How well do first-principles methods describe CeNi2Zn (P63/mmc)?

Volume. Measurements give 15.09 Å³/atom (293 K, diffraction). Calculations give 15.37 Å³/atom with r²SCAN.